DFT results

At the r2SCAN meta-GGA level, intermetallic FeCo2NiPd (space group #2) (P-1 ordered phase, 80% dissimilar pairs) (remark: doubtful: it includes the strain energy of another functional's geometry) shows a formation enthalpy of 0.02 eV/atom.
At the r2SCAN meta-GGA level, Zr6GeBi2 (space group P-62m) (P-62m order with 50% unlike pairs) shows a V/N of 22.7 Å^3/atom.
At the DFT (PBEsol) level, yttrium diboride (space group #191) (constrained to the NpB2 lattice) shows an incompressibility of 243 GPa.
According to optPBE-vdW, intermetallic Fe7Co2 (space group #164) has a net magnetization of 2.33 Bohr magnetons per atom.
According to DFT (PBEsol), strontium pyroniobate (space group #36) (uniaxial ε_[100] = -3%, ε_⊥ = 0) has a m_e* of 1.06 m_e.
According to r²SCAN+D3(BJ), zinc tin oxide (ZnSn2O3) (space group #99) has a directional harmonic mean hole mass ⟨1/m_h*⟩⁻¹ of 0.777 m_e.
According to DFT (PBEsol), niobium indium fluoride (NbInF3) (space group #221) (constrained to the VInF3 lattice) (remark: doubtful: a missing or small moment may come from starting with too little spin, or none) has an electronic DOS in a window of about ±0.4 eV centered on the Fermi energy of 0.978 states/eV per atom.
According to rev-vdW-DF2, mercury(II) cyanamide (space group #14) has a formation enthalpy of 0.44 eV/atom. Measurements on HgCN2 (phase not stated) find a formation enthalpy of 276 kJ/mol (298 K).
According to DFT (PBEsol), germylene (space group #62) has a density ρ of 3.837 g/cc, an avg. NN distance r_NN of 1.693 Å, a unit-cell edge length a of 4.588 Å, a unit-cell parameter b of 3.793 Å, a c-axis lattice parameter of 7.426 Å and a Ge-site bond length averaged over the 9 nearest neighbours of 2.422 Å.
According to WC, K2SrPbSi2O7 (space group #143) has a calculated electronic band gap of 3.19 eV.
According to DFT (PBEsol), LiNbO3-type MgTiO3 (space group R3c) (+2.25% uniaxial strain along [1-100]) has a V/N of 10.3 Å^3/atom. When unstrained MgTiO3 (R-3) is measured, the volume is 10.26 Å³/atom (diffraction).
According to DFT (PBEsol), In4Al3As4P3 (space group #160) has a V/N of 24.7 Å^3/atom.
According to MACE-MPA-0 (machine-learned potential), intermetallic GdSn (space group #221) has a formation enthalpy of -0.61 eV/atom.
At the r2SCAN meta-GGA level, filled skutterudite LaRu4Sb12 (uniaxial [001] strain of +0.75%) shows a V/N of 24.0 Å^3/atom.
According to DFT-LDA, magnesium manganese zinc nitride (MgMnZn2N) (space group #123) (remark: not the ground state; doubtful: it includes the strain energy of another functional's geometry) has a formation enthalpy of 0.20 eV/atom.
At the PBEsol+D3(BJ) level, InGeS3 (space group #12) (under 1.5 GPa) shows a calculated smallest direct gap of 0.893 eV.